Computed values

DFT-r2SCAN gives Ge6 Sc3 Si6 Y1 (Cm, #8) a density of 4.729 g/cm3, a mean nearest-neighbour distance of 2.523 angstrom, a lattice constant a of 20.10 angstrom, a unit-cell parameter b of 3.832 angstrom, a cell length c of 7.550 angstrom and a conventional unit-cell parameter β of 90.03 deg. DFT (LDA) predicts that Fe1 Ir6 Mo1 (P4/mmm, #123) (remark: not the ground state) has a density of electronic states g(E) within roughly 0.4 eV on either side of the Fermi level of 0.934 states/eV per atom, a spin polarization near EF of -2.67 % and a maximum local spin moment of 2.531 μB. DFT-HSE06 predicts that Sc3Hf5P8 (R-3m) has an incompressibility of 134 GPa. DFT (LDA) predicts that Fe1 Pt2 Zr5(100) surface (Pbam, #55) (3.6 Å film) (remark: doubtful: it includes the strain energy of another functional's geometry) has a γ_surf of 1.89 J/m². HSE06+D3(BJ) predicts that P_Se (site 3 of 3) in Hf3 S7 Se3 Sn2 (P3m1, #156) (1 in 9) (remark: doubtful: the k-mesh, or the interpolation on it, may be too coarse) has a net spin magnetization integrated over the cell of 0.000 μB and a maximum local spin moment of 0.000 μB. DFT-PBEsol gives the (0001) surface of Ag8Cu (P-31m) (6.9 Å film) (remark: doubtful) a workfunction of 4.61 eV. DFT-r2SCAN gives Co1 Mo1 Ru4(11-20) surface (P-6m2, #187) (4.0 Å film) a workfunction of 4.22 eV. DFT-r2SCAN gives Cu_i⁰ in F5 La1 Zn1 (C2/c, #15) (28-atom cell) a net spin magnetization integrated over the cell of 1 μB and a maximum local spin moment of 0.272 μB. DFT-HSE06 predicts that Fe_Sn (next to 3 S, 2 Se and 1 Te) in S3 Se2 Sn4 Te3 (Cm, #8) (1 in 8) has a net spin magnetization integrated over the cell of 0.638 μB and a maximum local spin moment of 1.486 μB. MVS gives Ga_In (site 2 of 3) in In2 Pt3 (P6_3/mmc, #194) (1 in 16) a density of electronic states g(E) within roughly 0.4 eV on either side of the Fermi level of 0.199 states/eV per atom. TM gives V_Si⁰ (site 5 of 6) in Ir3 Ni5 Si8 (Cm, #8) (32-atom cell) a density of electronic states g(E) within roughly 0.4 eV on either side of the Fermi level of 0.294 states/eV per atom. PBEsol+SOC gives Li5 O4 Ru1 (C2/m, #12) a net spin moment of 0.30 μB/atom. rev-vdW-DF2 gives Ge substituting for Si (next to 5 Si, 4 V and 1 W) in TaV2W2Si10 (I4/mmm) (5% Ge) a density of electronic states g(E) within roughly 0.4 eV on either side of the Fermi level of 0.290 states/eV per atom. PET-OMat-S (machine-learned potential) predicts that V_Sc⁰ (12-fold site) in In3 Pt1 Sc4 (P4/mmm, #123) (32-atom cell, from the pure elements) has a formation energy E_f of 1.31 eV. DFT-r2SCAN predicts that V_Ir⁰ (next to 8 Ir and 4 Rh) in Ir3 Rh2 (I4/mmm, #139) (25-atom cell, Rh-rich) has a formation energy E_f of 1.58 eV. r2SCAN+rVV10 gives Te_Se⁰ (site 2 of 5) in Cd3 Se5 Te1 Zn3 (Cm, #8) (36-atom cell, from the pure elements) (remark: doubtful: it includes the strain energy of another functional's geometry) a formation energy E_f of 0.65 eV. DFT-PBEsol gives Au2 U1(10-10) surface (P6/mmm, #191) (4.1 Å film) (remark: not the ground state) a γ_surf of 1.65 J/m². r2SCAN+SOC gives Pt_Si⁰ in Ba2 Pt1 Si1 (R3m, #160) (28-atom cell, from the pure elements) (remark: doubtful: it includes the strain energy of another functional's geometry) a formation energy E_f of 0.00 eV. BEEF-vdW gives Zn_Ag (4-fold site) in Ag6 Al4 Y1 (P-6m2, #187) (1 in 18) a density of electronic states g(E) within roughly 0.4 eV on either side of the Fermi level of 0.315 states/eV per atom. DFT-r2SCAN gives Au3 V1(10-10) surface (P6_3/mmc, #194) (9.9 Å film) (remark: not the ground state) a workfunction of 4.95 eV. HISS gives Ag5 Al1(010) surface (Cmmm, #65) (12.1 Å film) (remark: doubtful: it includes the strain energy of another functional's geometry) a γ_surf of 0.93 J/m². HSE03 gives V_F⁰ (site 2 of 8) in Ca1 F8 Zn3 (Cm, #8) (36-atom cell) a calculated largest spacing between adjacent energy levels near the Fermi level of 4.007 eV, a calculated occupied-unoccupied gap of 0.968 eV, a net spin magnetization integrated over the cell of 1 μB and a maximum local spin moment of 0.107 μB. DFT-r2SCAN gives Mn2 O8 Sn3 (C2/m, #12) a calculated largest spacing between adjacent energy levels near the Fermi level of 0.492 eV and a calculated occupied-unoccupied gap of 0.492 eV. DFT-r2SCAN predicts that B substituting for Zn (site 2 of 4) in Hg3Zn4Te7 (P1) (1 in 8) has a calculated largest spacing between adjacent energy levels near the Fermi level of 0.376 eV and a calculated occupied-unoccupied gap of 0.000 eV. HISS predicts that Au5 In2 Sb2(11-20) surface (P-3m1, #164) (6.1 Å film) has a calculated band-gap energy of 0.00 eV. PET-OMat-S (machine-learned potential) gives a neutral Ca-on-Ru antisite in CaRu2BGe2 (P4/mmm) (24-atom cell, from the pure elements) a formation energy E_f of 2.82 eV. DFT-HSE06 gives V_Te⁰ (5-fold site) in Te2 Y1 (P4/nmm, #129) (24-atom cell) a density of electronic states g(E) within roughly 0.4 eV on either side of the Fermi level of 0.315 states/eV per atom. HSE12s predicts that a sheet of BeTlSbCl6 (P3) (2 layers) (remark: doubtful) has a VBM depth below vacuum of 5.13 eV. r2SCAN+D3(BJ) predicts that P substituting for S (site 1 of 2) in AsS (P212121) (1 in 16) has a calculated largest spacing between adjacent energy levels near the Fermi level of 0.830 eV and a calculated occupied-unoccupied gap of 0.830 eV. Experimentally, undoped AsS (realgar, P21/c) has a band gap of 2.5 eV. DFT-PBEsol gives the (101) facet of Rb2TeBr6 (rubidium hexabromotellurate) (I4/m, #87) (12.4 Å film) a calculated band-gap energy of 2.07 eV. Measurements on bulk Rb2TeBr6 (Fm-3m) find an optical gap of 2.0 eV (300 K, diffuse reflectance). DFT-HSE06 gives Ru_Hf⁰ (13-fold site) in Al2 Hf6 Ru1 (P-62m, #189) (27-atom cell, from the pure elements) (remark: doubtful: it includes the strain energy of another functional's geometry) a formation energy E_f of 0.18 eV. r2SCAN+rVV10 predicts that H_i⁰ in Ac1 Co1 O6 Os1 (P312, #149) (27-atom cell, from the pure elements) (remark: doubtful: it includes the strain energy of another functional's geometry) has a formation energy E_f of -0.58 eV.